{"formula": "3R-MoSe2", "xc": "GGA-PBE", "computed minimum direct energy gap [eV]": 1.539, "observed": "MoSe2 (2H, P63/mmc): smallest direct gap 1.69 eV (single crystal, 77 K, A exciton series limit, E perpendicular to c, exciton absorption series)"}
{"formula": "HfTiO4", "sg": "I41md", "xc": "GGA-PBEsol", "computed minimum direct energy gap [eV]": 2.525}
{"formula": "(001) GeSiO4 surface", "sg": "C2", "case": "film 19.0 angstroms in thickness", "xc": "HSE06@PBE", "computed minimum direct energy gap [eV]": 4.735}
{"formula": "GaAlO3", "sg": "R3m", "xc": "HSE06@PBE", "computed minimum direct energy gap [eV]": 4.684, "observed": "GaAlO3 (alloy, R-3c): band gap 6.45 eV (film, XPS energy-loss onset)"}
{"formula": "GeAsSe", "sg": "Pnna", "case": "free-standing 2D crystal, 2-layer-thick film", "xc": "r²SCAN+D3(BJ)", "computed minimum direct energy gap [eV]": 2.142}
{"formula": "(10-11) A-type Lu2O3 surface", "sg": "P-3m1", "case": "film 8.1 angstroms in thickness", "xc": "HSEsol", "computed minimum direct energy gap [eV]": 4.824, "observed": "bulk Lu2O3 (cubic, Ia-3): band gap 5.8 eV"}
{"formula": "bromellite (BeO)", "xc": "PW91", "computed minimum direct energy gap [eV]": 7.684, "observed": "band gap 10.6 eV (wurtzite)"}
{"formula": "(11-20) GaBP2 surface", "sg": "P3m1", "case": "film 7.0 angstroms in thickness", "xc": "SCAN", "computed minimum direct energy gap [eV]": 1.403}
{"formula": "(100) MgZn2O3 surface", "sg": "Cmc21", "case": "film 4.9 angstroms in thickness", "xc": "WC", "computed minimum direct energy gap [eV]": 2.487, "observed": "MgZn2O3 (alloy, P63mc): band gap 3.99 eV (film, optical transmission)"}
{"formula": "(100) SnSiO4 surface", "sg": "P-421m", "case": "film 6.7 angstroms in thickness", "xc": "HSE06@PBE", "computed minimum direct energy gap [eV]": 3.653}
{"formula": "BAl2P2As", "sg": "Imm2", "case": "(100) surface, 9.2 Å film", "xc": "PBE0@PBE", "computed minimum direct energy gap [eV]": 2.496}
{"formula": "GeTe", "case": "(11-20)-oriented film, roughly 10 Å in thickness, outermost Ge sites occupied by Sn", "xc": "LDA", "computed minimum direct energy gap [eV]": 0.375}
{"formula": "BiSbSe2Te", "sg": "R-3m", "case": "free-standing 2D crystal, 3-layer-thick film", "xc": "HSE", "computed minimum direct energy gap [eV]": 0.776, "observed": "bulk BiSbSe2Te (alloy, R-3m): band gap 0.26 eV (5 K, onset of infrared transmittance)"}
{"formula": "(010) SiO2 surface", "sg": "Pna21", "case": "film 7.1 angstroms in thickness", "xc": "HSE06@PBE", "computed minimum direct energy gap [eV]": 5.480, "observed": "bulk SiO2 (P42/mnm): optical gap 8.75 eV (single crystal, 290 K, optical absorption threshold)"}
{"formula": "(010) Ge2Sb2Te5 surface", "sg": "Cm", "case": "film 6.0 angstroms in thickness", "xc": "HSE", "computed minimum direct energy gap [eV]": 1.047, "observed": "bulk Ge2Sb2Te5 (alloy, P-3m1): optical gap 0.5 eV (optical absorption edge)"}
{"formula": "(11-20) KBiS2 surface", "sg": "R-3m", "case": "film 8.3 angstroms in thickness", "xc": "HSE06@PBE", "computed minimum direct energy gap [eV]": 2.756, "observed": "bulk KBiS2 (alloy, Fm-3m): band gap 1.23 eV (diffuse reflectance)"}
{"formula": "Mo4S5SeTe2", "sg": "Cm", "case": "free-standing 2D crystal, 1-layer slab", "xc": "PBE0@PBE", "computed minimum direct energy gap [eV]": 2.597}
{"formula": "4H-SiC", "sg": "P63mc", "case": "(10-10) surface, 10.7 Å film, hydrogen-capped", "xc": "SCAN", "computed minimum direct energy gap [eV]": 2.945, "observed": "bulk SiC (cubic, F-43m): smallest direct gap 6.0 eV (300 K)"}
{"formula": "(0001) 4H-Ge surface", "case": "13.3 Å thick hydrogen-passivated film", "xc": "HSE", "computed minimum direct energy gap [eV]": 0.785}
{"formula": "SnSi2Ge3", "sg": "I-4m2", "xc": "HSE06@PBE", "computed minimum direct energy gap [eV]": 0.763}
{"formula": "A-type Sc2O3", "xc": "GGA-PBE", "computed minimum direct energy gap [eV]": 3.930, "observed": "Sc2O3 (cubic, Ia-3): band gap 6.0 eV"}
{"formula": "(11-20) TiSiC2 surface", "sg": "P3m1", "case": "film 6.4 angstroms in thickness", "xc": "HSE", "computed minimum direct energy gap [eV]": 1.727}
{"formula": "CdI2", "sg": "R3m", "case": "free-standing 2D crystal, 2-layer-thick film", "xc": "HSE06+D3(BJ)", "computed minimum direct energy gap [eV]": 3.498, "observed": "CdI2 (P63mc): smallest direct gap 3.8 eV (at an unstated temperature, by optical reflectivity, on a single crystal)"}
{"formula": "zinc-blende MgSe", "sg": "F-43m", "case": "(110) surface, 10.5 Å film", "xc": "HSE06@PBE", "computed minimum direct energy gap [eV]": 3.671, "observed": "bulk MgSe (zinc blende, F-43m): band gap 4.05 eV (300 K)"}